First-principles data

YZnIn (Imma) by RPBE -> DOS near EF (about ±0.2 eV) 0.815 states/eV per atom
SnSi2 (P6/mmm) by DFT (PBE) -> DOS near EF (about ±0.2 eV) 0.554 states/eV per atom, mean carrier speed at the Fermi energy 11.03 10⁵ m/s, ΔE relative to P3m1 282.4 meV atom⁻¹
CuSn4 (Ccce) by DFT (PBE) -> DOS near EF (about ±0.2 eV) 0.466 states/eV per atom
FeB (Pnma, #62) by DFT (r2SCAN) -> DOS near EF (about ±0.2 eV) 0.602 states/eV per atom, DOS spin polarization near EF -32.49 %, maximum local spin moment 1.900 Bohr magnetons [measured: ordered moment 1.1 μB (for Fe, 4 K, magnetisation)]
Al₂CuNi (P4/mmm, #123) by DFT (r2SCAN) -> DOS near EF (about ±0.2 eV) 0.213 states/eV per atom, mean carrier speed at the Fermi energy 9.603 10⁵ m/s, Voigt–Reuss–Hill shear modulus 75.69 GPa, VRH Young's modulus 195.5 GPa, elastic constant C11 210.1 GPa, elastic constant C12 129.5 GPa
GePbCSn (P3m1, #156) by revPBE -> DOS near EF (about ±0.2 eV) 0.317 states/eV per atom
MnPtAs (P42/mmc) by DFT (PBEsol) -> DOS near EF (about ±0.2 eV) 0.428 states/eV per atom, DOS spin polarization near EF -6.92 %, maximum local spin moment 3.891 Bohr magnetons
AgNi₄Co₃ (P2/m, #10), on the lattice of Co3Ni4Cu by WC -> DOS near EF (about ±0.2 eV) 1.213 states/eV per atom, DOS spin polarization near EF -73.17 %, maximum local spin moment 1.707 Bohr magnetons
Ag (Im-3m) by DFT (PBEsol) (remark: doubtful) -> DOS near EF (about ±0.2 eV) 0.281 states/eV per atom
Ru₄WNbTa₂ (P4mm, #99), at 8 GPa by BLYP -> DOS near EF (about ±0.2 eV) 0.936 states/eV per atom
TaScS₂Te₂ (P3m1, #156) by MS2 -> DOS near EF (about ±0.2 eV) 0.654 states/eV per atom
NiPt₂Ru (P4/mmm, #123), -2.4% uniaxial strain along [110] by SCAN -> DOS near EF (about ±0.2 eV) 1.310 states/eV per atom, strain energy 11.83 meV atom⁻¹, uniaxial stress (tension positive) -12.09 GPa
beta-tin Ge (I4₁/amd, #141) by RPBE -> DOS near EF (about ±0.2 eV) 0.399 states/eV per atom, mean carrier speed at the Fermi energy 13.39 10⁵ m/s
α-WSi₂, -1.5% uniaxial strain along [100] by rSCAN -> DOS near EF (about ±0.2 eV) 0.071 states/eV per atom, strain energy 3.885 meV atom⁻¹, uniaxial stress (tension positive) -6.364 GPa
rock-salt YP (Fm-3m) by DFT (PBEsol) -> DOS near EF (about ±0.2 eV) 0.112 states/eV per atom
PdPtGe₂ (Pmn2₁, #31) by AM05 -> DOS near EF (about ±0.2 eV) 0.279 states/eV per atom
MoW (Cmme, #67), +2% biaxial strain in the (010) plane, other dimensions held by DFT (PBE) -> DOS near EF (about ±0.2 eV) 0.573 states/eV per atom, mean carrier speed at the Fermi energy 6.931 10⁵ m/s, strain energy 24.35 meV atom⁻¹, mean in-plane normal stress in the tension-positive convention 11.57 GPa
NiRuGe₂ (P2₁, #4), +1.5% biaxial strain in the (010) plane by DFT (PBE) (remark: doubtful) -> DOS near EF (about ±0.2 eV) 0.220 states/eV per atom
SnGe₆Si (R3m, #160), +1% biaxial strain in the (11-20) plane by DFT (r2SCAN) -> DOS near EF (about ±0.2 eV) 0.013 states/eV per atom
W₂HfN₃ (P3̄m1, #164), on the lattice of HfTi2N3 by DFT (PBEsol) -> DOS near EF (about ±0.2 eV) 0.406 states/eV per atom
BePbS₂ (R3̄m, #166) by AM05 -> DOS near EF (about ±0.2 eV) 0.086 states/eV per atom
Bi₄Nb₃Ta (Pmm2, #25) by DFT (PBEsol) -> DOS near EF (about ±0.2 eV) 0.282 states/eV per atom
SiC (P6₃/mmc, #194), at 10 GPa by DFT (PBE) -> DOS near EF (about ±0.2 eV) 0.109 states/eV per atom, relative enthalpy ΔH (vs. zincblende) 663.0 meV atom⁻¹
PdPtTi₂Si₄ (Pm, #6) by DFT (PBE) -> DOS near EF (about ±0.2 eV) 0.361 states/eV per atom
AlCu (P4/mmm, #123) by PBE+rVV10L -> DOS near EF (about ±0.2 eV) 0.310 states/eV per atom
Pb₅Sn₂Si (P3m1, #156) by PBEsol+D3 -> DOS near EF (about ±0.2 eV) 0.241 states/eV per atom
Ni₃CoSi₄ (R3, #146) by MS2 -> DOS near EF (about ±0.2 eV) 0.280 states/eV per atom
Pb₄C₃Ge (P4̄m2, #115) by revPBE -> DOS near EF (about ±0.2 eV) 0.188 states/eV per atom
Ga₅CoLu (P4/mmm, #123) by DFT (r2SCAN) -> DOS near EF (about ±0.2 eV) 0.268 states/eV per atom
Sn4C3Ge (P3m1), -1.5% uniaxial strain along [0001] by rev-vdW-DF2 -> DOS near EF (about ±0.2 eV) 0.194 states/eV per atom
Cu2AuSn (Fm-3m) by DFT (PBE) -> DOS near EF (about ±0.2 eV) 0.274 states/eV per atom, mean carrier speed at the Fermi energy 10.62 10⁵ m/s
SnTiS₂Se₂ (Pm, #6), on the lattice of HfSnS2Se2 by DFT (LDA) -> DOS near EF (about ±0.2 eV) 0.291 states/eV per atom